Calculated properties

orthorhombic BiSbSiZn (I2_12_12_1) was studied in HSE06 hybrid DFT, where its effective mass of electrons equals 0.02 m0.

Within MS2, trigonal C2SiTa (P3m1) (+1.6% biaxial strain in the (0001) plane) is found to have a density of electronic states g(E) within roughly 0.4 eV on either side of the Fermi level of 0.313 states/eV per atom.

Within HSE06+D3, monoclinic C2H6Se6 (P2_1/c) (-1% uniaxial strain along [010]) (remark: doubtful) is found to have a hole effective mass (harmonic mean over directions) of 2.676 m0.

Within r2SCAN meta-GGA, orthorhombic CrNi6W (Pmm2) (-2% uniaxial strain along [010]) is found to have a total magnetic moment per atom of 0.00 μB/atom.

Within DFT (PBEsol), Al4PAsSb2 (Amm2) (at 1 GPa) is found to have a bulk modulus B of 69 GPa.

Within SevenNet-l3i5 (machine-learned potential), tetragonal ordered Sn0.5Ge0.5P (I-42d) (remark: doubtful: it relaxed to a cell whose proportions differ from the given one's by over 8%; without LO-TO splitting) is found to have a highest optical phonon frequency at Γ of 325 1/cm.

Within r2SCAN meta-GGA, trigonal ordered Mg0.5Zn1.5BeTe3 (P3m1) (remark: doubtful) is found to have an effective mass of electrons of 0.41 m0.

Experimentally, SnTe (NaCl structure (B1), Fm-3m) has a formation enthalpy of -61.2 kJ/mol (298 K). Within RPA@r2SCAN, hexagonal SnTe (tin monotelluride) (P6_3/mmc) (started as wurtzite) is found to have a ΔE_f of -0.05 eV/atom.

trigonal ordered Hg0.5Mg0.5Se0.25Te0.75 (P3m1) was studied in WC, where its calculated band gap equals 0.00 eV.

Within HSEsol, RbGaTe2 (Ama2) is found to have a calculated band gap of 2.05 eV.

orthorhombic AuLiSe (Cmcm) was studied in DFT (PBEsol), where its average volume per atom equals 24.1 Å³ per atom.

rhombohedral AsLaO3 (R3m) was studied in r2SCAN+D3(BJ) (remark: doubtful: it relaxed to a cell whose proportions differ from the given one's by over 8%), where its ε(0) equals 8.3.

Within HSE06+BSE, CaZrNb2O8 (I-4m2) is found to have a binding energy E_b of the lowest-energy direct exciton of 0.573 eV, a reflectance (589 nm) of 12.72 % and a n(589 nm) of 2.109.

monoclinic Ag2S2SiTe2Zn (C2) was studied in r2SCAN meta-GGA, where its ΔE vs. Fmm2 order equals -6.892 meV per atom.

Within optB88-vdW, orthorhombic Pd2Ta (Immm) is found to have a density of electronic states g(E) within roughly 0.2 eV on either side of the Fermi level of 0.600 states/eV per atom, an average band velocity magnitude at E_F of 5.126 10⁵ m/s, an isotropic shear modulus μ (Hill approximation) of 75.72 GPa, a Young's modulus (Voigt–Reuss–Hill average) of 202.9 GPa, a Poisson's ratio (Voigt–Reuss–Hill average) of 0.340 and a v_L (polycrystal) of 4.770 km s⁻¹.

In the lab, Os2U (Fd-3m) shows a volume of 17.68 Å³/atom (diffraction). cubic Laves phase Os2U was studied in r2SCAN meta-GGA (remark: doubtful), where its average volume per atom equals 17.7 Å³ per atom.

Within vdW-DF-C09, hexagonal Ir7Mo (P-6m2) (on the lattice of MoCo7) (remark: doubtful) is found to have a density of electronic states g(E) within roughly 0.2 eV on either side of the Fermi level of 0.646 states/eV per atom.

Experiment gives unstrained NaTaF6 (Fm-3m) a = 8.28 Å (powder X-ray diffraction). cubic NaTaF6 (sodium hexafluorotantalate) (Fm-3m) (+1% biaxial strain in the (111) plane) was studied in HSE06 hybrid DFT, where its unit-cell edge length a equals 8.431 Å, its ρ_calc equals 3.526 g/cm3, its average nearest-neighbor distance equals 1.957 Å, its minimum first-shell distance around Ta equals 1.906 Å, its maximum first-shell Ta–neighbour separation r_max equals 1.906 Å and its lattice strain perpendicular to the (111) planes equals -1.381 %.

Within r2SCAN meta-GGA, tetragonal CuIn3Lu4 (P4/mmm) is found to have a density of electronic states g(E) within roughly 0.2 eV on either side of the Fermi level of 0.590 states/eV per atom.

bcc elemental tin (Im-3m) was studied in CHGNet 0.3.0 (machine-learned potential), where its ΔE vs. the cubic diamond phase equals -91.91 meV per atom.

In experiments on C6H8N10O10 (P-1) at ambient pressure, the volume is 10.11 Å³/atom (173 K, diffraction). triclinic C6H8N10O10 (P-1) (at 3 GPa) was studied in rVV10, where its average volume per atom equals 8.9 Å³ per atom.

rhombohedral Al3GaP7Sc3 (R3m) was studied in DFT (PBEsol), where its effective mass of electrons equals 2.20 m0.

monoclinic CoNi4Pd (C2/m) (-3% uniaxial strain along [100]) was studied in EAM (force field), where its average volume per atom equals 11.6 Å³ per atom.

Within vdW-DF3-opt1, hexagonal CSiZr2 (P6_3/mmc) is found to have an average volume per atom of 16.0 Å³ per atom.

Within optB88-vdW, spinel zinc gallium oxide (+1.5% biaxial strain in the (001) plane, other dimensions held) is found to have a calculated band gap of 2.41 eV.

orthorhombic C4Ge4Si6SnTa (Amm2) was studied in rSCAN (remark: doubtful: it includes the strain energy of another functional's geometry), where its ΔE_f equals 0.33 eV/atom.

tetragonal ordered Mg0.25Cd0.25Hg0.5Se (I-42m) (+2% biaxial strain in the (110) plane) was studied in SevenNet-0 (machine-learned potential), where its total energy per atom referenced to zero strain equals 4.658 meV per atom and its average in-plane stress (tensile positive) equals 1.264 GPa.

As measured, CaMoO4 (I41/a) at ambient pressure has a volume of 12.99 Å³/atom (298 K, diffraction). Within DFT (PBEsol), powellite (calcium molybdenum oxide) (at 2 GPa) is found to have an average volume per atom of 12.5 Å³ per atom.

KYHfTiO6 (F-43m) (at 4 GPa) was studied in HSE06 hybrid DFT, where its unit-cell edge length a equals 7.880 Å, its ρ_calc equals 6.113 g/cm3, its average nearest-neighbor distance equals 2.100 Å, its minimum first-shell distance around O equals 1.914 Å, its maximum first-shell O–neighbour separation r_max equals 2.026 Å and its relative volume change equals -1.976 %.

rhombohedral BaFGe (R-3m) was studied in HSE06 hybrid DFT (remark: doubtful: it includes the strain energy of another functional's geometry), where its ΔE_f equals -2.27 eV/atom.

Within M08-HX, triclinic C6H4FNO2 (P-1) (at 1.5 GPa) is found to have a calculated E_g^dir of 7.445 eV.

orthorhombic Au2Ni (Cmmm) (Cmmm order) was studied in MACE-MPA-0 (machine-learned potential), where its average volume per atom equals 15.8 Å³ per atom.